DFT results

Calculations on orthorhombic HfRh8Sb2 (#71) with r²SCAN yield a bare Drude plasma energy of 2.68 eV, a minimum unscreened plasma energy over polarizations of 2.39 eV, a position of the lowest plasmon resonance of 21.39 eV, a Q_LSP (−ε′/ε″) at 633 nm of 0.06, a solar absorptance at zero transmittance of 36 % and a fraction of daylight transmitted by a 10-nm-thick film of 16 %.
Calculations on orthorhombic GaAlS3 (#36) with r²SCAN+rVV10 yield an effective mass of electrons in the layer plane of 0.37 mₑ, an electron DOS effective mass of 1.0 mₑ, an electron effective density of states (Nc) at 300 K of 2.5e+19 per cm³, a CB1–CB2 separation of 0.27 eV, a hole effective mass m_h* of 1.2 mₑ and an in-plane hole effective mass of 2.3 mₑ.
Measurements on MnF2 (P42/mnm) find a refractive index of 1.4 (single crystal, at 6000 nm). Measurements on MnF2 (rutile, P42/mnm) find an electronic permittivity of 2.25 (single crystal, along c, infrared reflectivity). Calculations on MnF2 (Pa-3) with r²SCAN+U shifted to the HSE06 gap yield a static index of refraction (electronic only) of 1.54, a high-frequency dielectric constant of 2.36, a real part of the complex refractive index at 589 nm of 1.55, an Abbe coefficient of 68, a direct absorption onset at α = 1 μm⁻¹ of 5.87 eV and a calculated optical absorption onset relative to E_g of 1.20 eV.
With r²SCAN, we obtain for tetragonal LaMgFeAl2 (#123) a bare Drude plasma energy of 2.51 eV, a minimum unscreened plasma energy over polarizations of 2.43 eV, a position of the lowest plasmon resonance of 13.03 eV, a solar absorptance at zero transmittance of 51 %, a fraction of daylight transmitted by a 10-nm-thick film of 25 % and a spectral width of the hyperbolic regime of 0.00 eV.
With r²SCAN, we obtain for Eu2W3O12 (C2/c) a conduction-band effective mass at 11° from the a axis of 31 mₑ.
Calculations on monoclinic NpTaO4 (#13) with r²SCAN yield an atomic volume of 13.3 Å³/atom.
Calculations on orthorhombic Na3Gd(CO3)3 (#40) with r²SCAN shifted to the HSE06 gap yield a static index of refraction (electronic only) of 1.57, a high-frequency dielectric constant of 2.47, a real part of the complex refractive index at 589 nm of 1.58, a long-wavelength birefringence of 0.053, an optical anisotropy Δn (589 nm) of 0.055 and an Abbe coefficient of 72.
Calculations on hexagonal Nb3InB2 (#194) with r²SCAN yield an optical absorption per unit volume of a small spherical particle in water between 400 and 700 nm of 11 μm²/μm³ and an optical absorption per unit volume of a small spherical particle in water between 700 and 1350 nm of 4.5 μm²/μm³.
With r²SCAN, we obtain for orthorhombic Sr2NiSi (#38) a Sr 4d PDOS at E_F (states/eV/Sr atom) of 0.35, a Ni 3d PDOS at E_F (states/eV/Ni atom) of 0.43 and a Si 3p PDOS at E_F (states/eV/Si atom) of 0.32.
Calculations on orthorhombic Na3Lu(CO3)3 (#40) with r²SCAN + spin-orbit coupling yield a valence-band spin-splitting energy of 0.00 meV and a conduction band spin-splitting energy of 0.00 meV.
With HSE06, we obtain for rhombohedral NaH6TeO6F (#146) a calculated min. direct gap of 6.20 eV, a calculated band gap with SOC of 6.01 eV and a calculated minimum vertical band gap in the presence of SOC of 6.20 eV.
With r²SCAN, we obtain for monoclinic Na2MoO2F4 (#14) a minimum Mo–O interatomic distance of 1.70 angstrom, a minimum Mo–F interatomic distance of 1.92 angstrom and a minimum Na–F interatomic distance of 2.25 angstrom.